Calculated properties

Compound  Space group  Case  Method  Remark  Result  lab value
intermetallic VNi  P4/mmm, no. 123  -  DFT (LDA)  -  lowest optical phonon at the zone centre (negative if imaginary) 209.0 cm⁻¹  -
marcasite-type RuSb2  Pnnm  -  DFT-PBEsol  -  volume 21.0 Å³/atom  volume 21.05 Å³/atom (diffraction)
intermetallic Ba2CuIn  Fm-3m, no. 225  -  DFT-PBEsol  -  formation energy -0.09 eV/atom  -
VFeCoGa  F-43m  -1.6% biaxial strain in the (001) plane  DFT-r2SCAN  -  magnetic moment 0.26 μB/atom  -
LaInS2 (lanthanum indium sulfide)  R3m, no. 160  -  DFT-HSE06  -  formation energy -1.54 eV/atom  -
ordered Mo1.5W0.5N  Pmm2, no. 25  uniaxial [001] strain of -1%  DFT-HSE06  -  lowest optical phonon at the zone centre (negative if imaginary) 139.6 cm⁻¹  -
CaHgO2 (calcium mercury oxide)  R-3m, no. 166  -  DFT-r2SCAN  -  calculated band gap 2.64 eV  -
intermetallic Nb8Al  Fmmm, no. 69  -  SevenNet-l3i5 (machine-learned potential)  without LO-TO splitting  highest zone-center phonon 321 cm-1  -
stannite SnCoAg2S4  -  -  DFT-r2SCAN  not the ground state  largest spin moment on one atom 2.384 μB  -
KLiO (potassium lithium oxide)  P4/nmm, no. 129  -  DFT-PBEsol  doubtful  hole mass (harmonic mean over directions) 1.981 m_e  -
MgCdAl4O8 (magnesium cadmium aluminum oxide)  F-43m, no. 216  -  mBEEF  doubtful  hole mass (harmonic mean over directions) 1.125 m_e  -
AcLaLi4K2As4  C2/m, no. 12  -  LDA (VWN)  doubtful: it includes the strain energy of another functional's geometry  energy of mixing from KLi2AcAs2 and KLi2LaAs2 in the P-3m1 structure 3.341 meV/atom  -